Simulation summary

Within GW (G₀W₀@r2SCAN), orthorhombic Ta2O5 (Pmmn) is found to have a computed Eg^dir of 4.92 eV, a quasiparticle weight at the valence band maximum of 0.75, a quasiparticle weight at the conduction band minimum of 0.81, a computed Eg (with SOC) of 4.17 eV and a computed spin-orbit-corrected direct band-gap energy of 4.89 eV. When Ta2O5 (Amm2) is measured, the band gap is 4.0 eV (powder, diffuse reflectance). When Ta2O5 (phase not stated) is measured, the band gap is 4.0 eV (approximate).

monoclinic ordered Ge0.3125Si0.6875 (Cm) was studied in r2SCAN, where its effective mass of holes in the b direction equals 0.19 mₑ, its m* of holes at 13° from the normal to (001) equals 0.31 mₑ and its valence-band hole effective mass at an angle of 13° to a equals 0.52 mₑ.

orthorhombic As2Se5 (Fdd2) was studied in r2SCAN+rVV10, where its ⟨V_Bader⟩(As) equals 24.7 Å³ and its ⟨V_Bader⟩(Se) equals 33.0 Å³.

Within r2SCAN, Ir2PtZn8 (Cmmm) is found to have an average partial charge on iridium by Bader partitioning of -1.05 e, an average partial charge on platinum by Bader partitioning of -1.25 e and an average partial charge on zinc by Bader partitioning of 0.42 e.

Within r2SCAN, monoclinic ordered HfRhSb0.5As0.5 (Pm) is found to have a ⟨V_Bader⟩(Hf) of 14.4 Å³, a ⟨V_Bader⟩(Rh) of 20.7 Å³, a ⟨V_Bader⟩(Sb) of 24.6 Å³ and a ⟨V_Bader⟩(As) of 22.1 Å³.

Within r2SCAN+rVV10, monoclinic C14H9BrN2 (P21) is found to have a formation energy of 0.05 eV/atom.

The 119Sn Mössbauer resonance in triclinic CuSn(SO4)2 (P-1) was studied in r2SCAN, where its δ(Sn) relative to CaSnO3 or SnO2 equals 4.67 mm/s, its Sn Mössbauer ΔEQ equals 0.31 mm/s, its principal component of the electric field gradient at the tin site equals -3.39 ×10²¹ V/m² and its EFG asymmetry parameter η at the Sn site equals 0.85.

Within r2SCAN, orthorhombic Y2CoGa (Amm2) is found to have a R(450 nm) of 48 %, a R(550 nm) of 53 %, a R(633 nm) of 58 % and a R(650 nm) of 58 %.